Simulation summary

crystal, space group, case, functional, remark, result, measured
triclinic Ge2Si4Sn, "P1, no. 1", "substitutional Tl on the Sn site (Tl_Sn) (next to 1 Ge, 1 Si and 2 Sn), on 1 of 4 sublattice sites", DFT-HSE06, -, substitutional energy 0.46 eV, -
triclinic Co3Cu2Ni2Ru, "P-1, no. 2", -, vdW-DF2, -, density of states within about 0.4 eV of the Fermi energy 1.386 states/eV per atom; electron spin polarization in an energy window around E_F -35.93 %; maximum spin magnetic moment on a single atom 1.417 μB, -
trigonal Co2NiPt3, "P-3m1, no. 164", -, DFT-PBEsol, -, bulk modulus K 252 GPa, -
tetragonal Cu4La3O4S2SbSe2, "I4mm, no. 107", -, DFT-PBEsol, -, hole conductivity effective mass (directional harmonic mean) 1.015 m_0; enthalpy of mixing ΔH_mix from the P4mm end members Cu2Sb2O2SSe and Cu2La2O2SSe -18.95 meV atom⁻¹, -
orthorhombic AlGa4N4P, "Imm2, no. 44", "neutral Al on the P site (Al_P), supercell size: 50 atoms, reference: pure elements", r2SCAN+D3(BJ)+SOC, doubtful: it includes the strain energy of another functional's geometry, energy of formation 2.60 eV, -
monoclinic AsCd3I3, "Pm, no. 6", "neutral As-site vacancy (V_As), supercell size: 28 atoms, reference: pure elements", r2SCAN+rVV10, doubtful: it includes the strain energy of another functional's geometry, energy of formation 2.49 eV, -
tetragonal InMg2SnSr, "I4mm, no. 107", "substitutional Na on the Sr site (Na_Sr), on 1 of 9 sublattice sites", DFT-PBEsol, -, density of states within about 0.4 eV of the Fermi energy 0.280 states/eV per atom, -
Pd4PtRh, -, "(001) slab, thickness t ≈ 13 Å (ordered-cell indices), Ni substitution at the outermost Pd sites", DFT-PBEsol, -, vacuum work function 4.91 eV, -
tetragonal RuTa4W, "P4/mmm, no. 123", -, PET-OMat-S (machine-learned potential), -, volume per atom 17.1 Å³ per atom, -
orthorhombic Al2InP2Sb, "Imm2, no. 44", -, PET-OMat-S (machine-learned potential), -, Voigt–Reuss–Hill shear modulus 29.21 GPa; Young's modulus (Voigt–Reuss–Hill average) 75.58 GPa; ν (Hill average) 0.294; empirically predicted hardness H_V 4.411 GPa; aggregate compressional wave velocity V_P 5.099 km/s; v_t (polycrystal) 2.756 km/s, -
monoclinic Ag2Al5Cu3, "Cm, no. 8", -, PET-OMat-S (machine-learned potential), -, bulk modulus K 96 GPa, -
Pb5STe4, C2/m, "(100) surface, 12.9 Å film", GAM, -, electron affinity χ 3.80 eV, -
cubic CuMoTi2, "Fm-3m, no. 225", -, DFT-PBEsol, -, volume per atom 14.5 Å³ per atom, -
tetragonal Al5CoHf, "P4/mmm, no. 123", -, TM, -, density of states within about 0.4 eV of the Fermi energy 0.348 states/eV per atom, -
tetragonal ordered Zr0.8Ti0.2In, "P4/mmm, no. 123", "(110) surface plane, t_film = 6.5 Å", DFT-r2SCAN, -, average nearest-neighbor distance 3.057 Å; distance between the top and bottom atomic planes of the slab 4.676 Å; separation of the closest pair of atoms 2.871 Å, -
hexagonal Al3RhSc3Si2, "P-62m, no. 189", "substitutional Cd on the Al site (Cd_Al), on 1 of 9 sublattice sites", DFT-PBEsol, -, density of states within about 0.4 eV of the Fermi energy 0.344 states/eV per atom, -
orthorhombic FeGa4Sr, "Pmma, no. 51", "substitutional Ge on the Ga site (Ge_Ga) (4-fold site), on 1 of 16 sublattice sites", PBEsol+DMFT, -, highest long-lived on-site d-electron moment in the paramagnetic (PM) phase 0.747 μB; largest instantaneous d-shell magnetic moment 1.852 μB, -
tetragonal MoPd3, "I4/mmm, no. 139", "(100) surface plane, t_film = 5.7 Å", SevenNet-0 (machine-learned potential), -, surface energy γ 2.02 J/m2, -
Pt2Au3Ag2, C2/m, "(100) surface, 9.5 Å film", HSE03, -, density of states within about 0.2 eV of the Fermi energy 0.312 states/eV per atom, -
monoclinic CGeSi7Sn, "Cm, no. 8", -, r2SCAN+SOC, doubtful: it includes the strain energy of another functional's geometry, enthalpy of mixing ΔH_mix from the Cm end members SnSi8C and SnGe8C -9.295 meV atom⁻¹, -
orthorhombic AsGa6N3P2, "C222, no. 21", -, r2SCAN+D4, -, E_f -0.41 eV/atom, -
FeOCl-type ClNZr, -, "nanosheet, 2L", r2SCAN+D3(BJ), -, theoretical band-gap energy 2.25 eV, bulk ClNZr (R-3m): band gap = 2.5 eV
orthorhombic Au2CoLa5, "Pbam, no. 55", "(100) surface plane, t_film = 9.0 Å", DFT-HSE06, doubtful: it includes the strain energy of another functional's geometry, surface energy γ 0.64 J/m2, -
trigonal Co5Rh2Ru3, "P3m1, no. 156", -, DFT (LDA), doubtful, density of states within about 0.4 eV of the Fermi energy 1.236 states/eV per atom; electron spin polarization in an energy window around E_F -4.07 %; maximum spin magnetic moment on a single atom 1.589 μB, -
rhombohedral Ni5PdPt2, "R3m, no. 160", -, DFT-PBEsol, -, lattice parameter along the a axis 2.632 Å; c lattice constant 49.54 Å, -
orthorhombic CuFePd3, "Cmcm, no. 63", -, MS-B86bl, -, net magnetic moment μ 0.83 μ_B/atom, -
orthorhombic CdSeTe2Zn2, "C222, no. 21", "neutral Se on the Te site (Se_Te), supercell size: 24 atoms, reference: pure elements", PET-OMat-S+D3(BJ) (machine-learned potential), -, energy of formation -0.41 eV, -
diamond (C), -, "substitutional P (P_C), on 1 of 32 sublattice sites", r2SCAN+rVV10, doubtful: it includes the strain energy of another functional's geometry, substitutional energy 6.20 eV, -
tetragonal Co2Si2Zr, "I4/mmm, no. 139", -, OFR2, -, density of states within about 0.4 eV of the Fermi energy 0.552 states/eV per atom, -
Ta2CrFe2Ru, C2/m, -, DFT-PBEsol, -, theoretical band-gap energy 0.00 eV, -
orthorhombic CrIr5Zn3, "Imm2, no. 44", -, MGGAC, -, net magnetic moment μ 0.16 μ_B/atom, -
tetragonal CdCu6O12Sn4Zn, "I4mm, no. 107", -, rev-vdW-DF2, doubtful: the cell and its end members may not have kept one structure, enthalpy of mixing ΔH_mix from the P4mm end members Cu3CdSn2O6 and Cu3ZnSn2O6 -0.600 meV atom⁻¹, -